First-principles data

Q: What does r2SCAN+D3(BJ) give for C4H12Br6O4Ta2 (space group P-1, No. 2) ((001)-plane biaxial strain: -4.5%, cell clamped out of plane) (remark: doubtful)?
A: The average electron effective mass is 4.41 m_0.

Task: estimate the r²SCAN result for ordered PbS0.25Se0.25Te0.5 (space group Fmmm, No. 69) (remark: doubtful).
Answer: average electron effective mass 0.16 m_0

Q: What does r2SCAN+D3(BJ) give for S4 Se4 Sn3 Zr1 (space group P2/m, No. 10)?
A: The average electron effective mass is 0.50 m_0.

Task: estimate the r²SCAN result for Ag2SbInTe4 (space group C2) (remark: doubtful).
Answer: average electron effective mass 0.31 m_0

Task: estimate the r²SCAN result for ordered Cd0.125Zn0.875O (space group P3m1, No. 156).
Answer: average electron effective mass 0.17 m_0

Q: What does LDA (VWN) give for Ca1 H3 Li1 (space group Pm-3m, No. 221)?
A: The average electron effective mass is 0.46 m_0.

Task: estimate the r²SCAN result for La6 Mo1 O12 (space group R-3, No. 148) (remark: doubtful).
Answer: average electron effective mass 5.52 m_0

Task: estimate the HISS+SOC result for Bi2 O2 Se1 (space group I4/mmm, No. 139) ([001]–[100] shear strain: +1.5%).
Answer: average electron effective mass 0.21 m_0
As measured, unstrained Bi2 O2 Se1 (tetragonal anti-ThCr2Si2 type, I4/mmm) has an electron mass of 0.17 m_e (single crystal, in the basal plane, Shubnikov-de Haas).